r²SCAN+SOC predicts that LaZnAsN in R3m, no. 160 has a calculated E_gap of 0.00 eV. WC predicts that NiCu₂AgAl in Pm, no. 6 has a calculated E_gap of 0.00 eV. HSE06 gives a (100) thin film of WB (about 10 Å thick) a calculated E_gap of 0.00 eV. HSE06 predicts that Zr₂Ni₂GaSb in I4̄2d, no. 122 has a calculated E_gap of 0.76 eV. N12 predicts that MgHg₂S₃(100) in Cmc2₁, no. 36 (18.4 Å film) has a calculated E_gap of 1.38 eV. HISS predicts that Mg₃BN₃(110) in P4/mmm, no. 123 (4.4 Å film) has a calculated E_gap of 2.51 eV. PBEsol predicts that HfSb₃ in Cmcm, no. 63 has a calculated E_gap of 0.00 eV. HSE06 predicts that Ca₃Pd₂Au₇(100) in C2/m, no. 12 (13.5 Å film) has a calculated E_gap of 0.00 eV. PBEsol+DMFT predicts that Fe₁₃SnGe₂ in P4/mmm, no. 123 has a calculated E_gap of 0.00 eV. HISS predicts that Ni₃Sb(100) in I4/mmm, no. 139 (3.7 Å film) has a calculated E_gap of 0.00 eV. LDA predicts that PbSnSe₂ in Cmmm, no. 65 has a calculated E_gap of 0.00 eV. In experiments on PbHfO3 (perovskite, Pbam), the band gap is 3.4 eV (optical measurement). r²SCAN+SOC gives PbHfO3 in R-3 a calculated E_gap of 3.15 eV. r2SCAN predicts that NbWMo₂(100) in Immm, no. 71 (6.3 Å film) has a calculated E_gap of 0.00 eV. PBEsol+D3(BJ) gives PbGeO₄ in Pnc2, no. 30 a calculated E_gap of 0.21 eV. PBEsol predicts that Ti₂SnN(112̄0) in R3m, no. 160 (6.1 Å film) has a calculated E_gap of 0.00 eV. GW (G₀W₀@r²SCAN) predicts that NaHClBr(010) in Cm, no. 8 (8.8 Å film) (remark: doubtful) has a calculated E_gap of 8.23 eV. optB86b-vdW predicts that the (110) surface of WPt4 in I4/m (13.2 Å film) has a calculated E_gap of 0.00 eV. SCAN gives normal spinel MgAl₂O₄ a calculated E_gap of 6.18 eV. Experimentally, bulk In2Te3 (α, F-43m) has a band gap of 1.1 eV (298 K). HSE03 gives In₂Te₃(0001) in R3̄c, no. 167 (10.0 Å film) a calculated E_gap of 0.53 eV. r²SCAN+D3(BJ) gives CuS2C2O6F6 in P-1 a calculated E_gap of 0.98 eV. r²SCAN+rVV10+SOC predicts that LaRuZn in P-62m has a calculated E_gap of 0.00 eV. When Zn2GeO4 (R-3) is measured, the band gap is 4.68 eV. DD-RSH-CAM predicts that willemite-type Zn₂GeO₄ has a calculated E_gap of 6.20 eV. HISS predicts that HfCoGe(001) in Pnma, no. 62 (7.1 Å film) has a calculated E_gap of 0.00 eV. As measured, Cs2SnCl6 (Fm-3m) has an optical gap of 4.39 eV (powder, UV-vis absorption edge). HSE06 gives Cs2SnCl6 in P-3m1 a calculated E_gap of 4.14 eV. r2SCAN predicts that a (100) thin film of Pt₂Al (about 11 Å thick) has a calculated E_gap of 0.00 eV. PBEsol predicts that LiAlSiGeO₆ in P2, no. 3 has a calculated E_gap of 4.29 eV. HSE12s gives K₂Se₅(010) in C2/m, no. 12 (12.4 Å film) a calculated E_gap of 1.58 eV. HSE06+D3(BJ) predicts that a two-dimensional crystal of SrThBr₆ in Pmma, no. 51 (1 layer) has a calculated E_gap of 3.82 eV. HSE06 gives CsMnBiCl₆ in P312, no. 149 a calculated E_gap of 4.79 eV. When NbS2 (phase not stated) is measured, the band gap is 0 eV (a metal, no gap). r²SCAN+D3(BJ) predicts that NbS₂ in R3̄m, no. 166 has a calculated E_gap of 0.00 eV. HSE06 predicts that a two-dimensional crystal of Ge₂Bi₂Se₅ in P3̄m1, no. 164 (1 layer) has a calculated E_gap of 1.08 eV. HSE06 gives the (10-10) surface of Ti6Bi2P in P-62m (18.8 Å film) a calculated E_gap of 0.00 eV.